Benchmark for SmCo(SeO3)2Cl (P-1)

### Volume
| source | value | notes |
|---|---|---|
| r2SCAN+U | 15.45 Å³/atom | calculated |
| lab | 15.36 Å³/atom | diffraction |